Simulation summary

[PBEsol+D3] trigonal tellurium (P3_121): volume per atom = 32 Å³ per atom; vs experiment: volume = 33.77 Å³/atom (diffraction)
[LAK] ordered CdSe0.375Te0.625 (Pm), 46% unlike-species pairs, Pm ordering (remark: doubtful: it includes the strain energy of another functional's geometry): E_form = -0.7 eV per atom
[PBE+D3(BJ)] ordered Hg0.125Cd0.875S0.75Te0.25 (P3m1): calculated bandgap = 0.0 eV
[MACE-MPA-0 (machine-learned potential)] VMn2Al (Pm-3m): polycrystalline transverse sound velocity = 3.937 km/s, ΘD (elastic) = 563.5 K
[MACE-MPA-0 (machine-learned potential)] Sc2GaN3 (P-3m1): lowest zone-center optical phonon frequency (negative if imaginary) = 104.0 cm^-1
[PET-MAD-S 1.6 (machine-learned potential)] Ga2AlN2Sb (Cm): lowest zone-center optical phonon frequency (negative if imaginary) = 88.26 cm^-1
[GGA-PBE] Ge9Si (R3m), -0.5% biaxial strain in the (0001) plane: volume per atom = 24 Å³ per atom
[GGA-PBE] ordered Sn0.25Si0.75O2 (P2/m), (001) plane strained biaxially by -1.6%: calculated bandgap = 3.0 eV
[MS2] ordered In0.5Ga0.5P (Aem2) (remark: doubtful: it includes the strain energy of another functional's geometry): E_form = -0.3 eV per atom
[r²SCAN] SrGaGeH (P3m1), +2% biaxial strain in the (10-10) plane, other dimensions held: E_strained − E_unstrained = 5.096 meV per atom, mean biaxial stress (tension positive) = 2.345 GPa
[PET-MAD-S 1.6 (machine-learned potential)] TaReMo2P4 (Pmm2), (001) plane strained biaxially by -1%: volume per atom = 14 Å³ per atom
[rev-vdW-DF2] ordered Sn0.5Ge0.5O (Imma): E_form = -1.3 eV per atom